GGA-PBEsol gives Zr₂Ni₂In in P4/mbm, No. 127 a volume per atom of 16.7 Å³/atom.

GGA-PBEsol gives the (11-20) surface of CuPt-ordered InGaP2 in R3m (8.1 Å film) an electron affinity χ of 3.92 eV.

GGA-PBE gives a neutral lithium-on-tantalum antisite defect (Li_Ta) in ferroelectric lithium tantalate (40-atom cell) a net μ_spin per cell of 4 μ_B and a largest local magnetic moment (spin contribution) of 0.746 μ_B.

LDA (VWN) gives O1-cobalt dioxide (remark: doubtful: the pseudopotential, basis or grid may have caused an error) an electronic density of states near the Fermi level (within about 0.2 eV) of 0.873 states/eV per atom, a spin polarization ratio near the Fermi energy of -50.85 % and a largest local magnetic moment (spin contribution) of 0.602 μ_B.

HSE06@PBE predicts that a sheet of α-tin selenide (1 layer) (remark: doubtful: differences from other cells or methods may come from unequal k-meshes, smearings or other settings) has a calculated bandgap energy of 1.30 eV. In experiments on SnSe (alpha phase monolayer, staggered black-phosphorus type, Pnma), the band gap is 2.12 eV (monolayer, film, 4.2 K, scanning tunneling spectroscopy).

GGA-PBE gives a (110)-oriented surface of tetragonal silicon disulfide (7.6 Å film) an IP of 6.70 eV.

SevenNet-0 (machine-learned potential) gives a (112̄0)-oriented surface of NiCu in P6̄m2, No. 187 (3.7 Å film) a γ_surf of 1.91 J/m2.

GGA-PBEsol predicts that Ca₂AsCl in P3m1, No. 156 has a calculated max. energy gap near EF of 1.664 eV and a calculated electronic gap between occupied and empty levels of 1.664 eV.

PET-OMat-S (machine-learned potential) predicts that a niobium substitutional on titanium (Nb_Ti) in alpha-TiAu (1 in 16) has an energy of substitution of 0.53 eV.

GGA-PBE gives ordered MoSe₀.₅Te₁.₅ in Pmm2, No. 25 (remark: doubtful) a hole effective mass mh* harmonically averaged over directions of 1.396 m_e.

GGA-PBE gives Sc3InGa2N6 in C2/m an average distance from Ga to its 6 nearest neighbors of 2.213 Å and an average distance from In to its 6 nearest neighbors of 2.300 Å.

GGA-PBE gives ordered Cd₀.₄Hg₀.₄Zn₀.₂Te in R3m, No. 160 a length of lattice vector a of 4.636 Å, a length of lattice vector c of 56.82 Å, a density of 6.262 g/cm^3, an average nearest-neighbor distance ⟨dNN⟩ of 2.815 Å and a minimum atomic pair distance r_min of 2.680 Å.

r²SCAN predicts that WTiO₄ in I4̄m2, No. 119 has an electronic density of states near the Fermi level (within about 0.2 eV) of 0.278 states/eV per atom.

r²SCAN predicts that AuCu3-type LaPb₃ has an electronic density of states near the Fermi level (within about 0.4 eV) of 0.592 states/eV per atom.

GGA-PBE gives Zn substituting for Ga in FeCoGaAl in P4mm (1 in 8) an electronic density of states near the Fermi level (within about 0.4 eV) of 0.778 states/eV per atom, a spin polarization ratio near the Fermi energy of -38.90 % and a largest local magnetic moment (spin contribution) of 1.021 μ_B.

optB88-vdW predicts that an iodine substitutional on tellurium (I_Te) in WVSe₂Te₂ in P6̄m2, No. 187 (1 in 8) has an electronic density of states near the Fermi level (within about 0.4 eV) of 0.319 states/eV per atom, a spin polarization ratio near the Fermi energy of -35.48 %, a net μ_spin per cell of 3.04 μ_B and a largest local magnetic moment (spin contribution) of 0.750 μ_B.

r²SCAN gives ordered CdS₀.₅Te₀.₂₅Se₀.₂₅ in Pm, No. 6 an E_form of -0.71 eV/atom.

SCAN predicts that RbKPtCl₆ in F4̄3m, No. 216 has an average electron effective mass of 0.68 m_e.

GGA-PBEsol predicts that ordered In₀.₅Al₀.₂₅Ga₀.₂₅N in P3m1, No. 156 has a volume per atom of 13.2 Å³/atom.

rVV10 gives P substituting for C (site 1 of 2) in graphite (C) in P63/mmc (1 in 48) (remark: doubtful) a net μ_spin per cell of 0.281 μ_B and a largest local magnetic moment (spin contribution) of 0.017 μ_B.

optB88-vdW predicts that a sheet of Sb2S3 in R-3m (1 layer) has a hole effective mass mh* harmonically averaged over directions of 0.869 m_e.

GGA-PBEsol predicts that the (100) surface of BaNiS2 in P4/nmm (8.8 Å film) has an electronic density of states near the Fermi level (within about 0.2 eV) of 0.738 states/eV per atom.

GGA-PBEsol predicts that the (001) surface of CaBi2 in Cmcm (4.5 Å film) has a γ_surf of 0.57 J/m2.

GGA-PBE predicts that BaSr₂PbO in P4/mmm, No. 123 has an average nearest-neighbor distance ⟨dNN⟩ of 2.867 Å, a length of lattice vector a of 5.269 Å and an average distance from Sr to its 2 nearest neighbors of 2.635 Å.

GGA-PBE gives N substituting for O (site 6 of 8) in Hf2ZrTiO8 in Pmm2 (12.5% N) a net μ_spin per cell of 1 μ_B.

GGA-PBE gives Al2Ga2PAs2Sb in P2 an average electron effective mass of 0.07 m_e.

AM05 predicts that NaLiSe in F-43m has a volume per atom of 22.5 Å³/atom.

HSE gives a bismuth substitutional on tin (Bi_Sn) in Mg₂SnSe₃ in Immm, No. 71 (1 in 5) (remark: doubtful) a net μ_spin per cell of 0.000 μ_B and a largest local magnetic moment (spin contribution) of 0.000 μ_B.

HSE gives Sr2MgReO6 in Fm-3m a largest local magnetic moment (spin contribution) of 0.494 μ_B.

MACE-MPA-0 (machine-learned potential) predicts that NiAs-type titanium monosulfide has an E_form of -1.45 eV/atom. As measured, TiS (P63/mmc) has a formation enthalpy of -271.96 kJ/mol (NiAs type, 298 K).

DFT-LDA gives a (100)-oriented surface of ordered PtGe₀.₅Si₀.₅ in Pmma, No. 51 (7.3 Å film) (remark: doubtful: it includes the strain energy of another functional's geometry) a γ_surf of 0.94 J/m2.

r²SCAN+D3(BJ) gives a neutral vacant antimony site (Va_Sb) (site 1 of 5) in In₃Al₃AsSb₅ in Pmm2, No. 25 (24-atom cell, from the pure elements) (remark: doubtful: it includes the strain energy of another functional's geometry) an energy of formation of 3.16 eV.